* lead metastannate (P4mm), at the lattice parameters of PbTiO₃: HSE03 computed energy band gap 2.36 eV; vs experiment: unstrained PbSnO3 (Fd-3m): band gap = 2.8 eV (powder, UV-vis diffuse reflectance)
* lithium metathioborate (I4̄2d): HSE06@PBE computed energy band gap 3.40 eV
* body-centered tetragonal zinc oxide: DFT (PBEsol) computed energy band gap 0.66 eV; vs experiment: ZnO (phase not stated): band gap = 3.37 eV (direct, bulk, approximate)
* BaAg₂Se₂ (P3̄m1): GW (G0W0@PBE) computed energy band gap 1.23 eV
* CdI2-type MgI2 (P-3m1), +2.4% biaxial strain in the (0001) plane, other dimensions held: GW (G0W0@PBE) computed energy band gap 4.95 eV
* monoclinic sodium hydroxide, uniaxially strained by -3% along [100]: GW (G0W0@PBE) computed energy band gap 5.62 eV
* gamma-Nb₄N₃, +1% biaxial strain parallel to (100): DFT (PBEsol) computed energy band gap 0.00 eV; vs experiment: unstrained Nb4N3 (tetragonal, I4/mmm): band gap = 0 eV (a metal, no gap)
* β-silicon carbide, uniaxially strained by -0.75% along [110]: PW91 computed energy band gap 1.40 eV; vs experiment: unstrained SiC (cubic, F-43m): band gap = 2.39 eV (300 K)
* ordered SnSe₀.₄Te₀.₆ (R3̄m), uniaxially strained by +2.4% along [0001]: HSEsol computed energy band gap 0.00 eV
* anatase titanium dioxide: hybrid DFT (HSE06) computed energy band gap 3.53 eV; vs experiment: band gap = 3.25 eV (anatase)
* SnSSe, nanosheet: hybrid DFT (HSE06) computed energy band gap 1.68 eV
* RbPb₂I₅ (I4/mcm), pressurized to 6 GPa: DFT (PBEsol) computed energy band gap 1.55 eV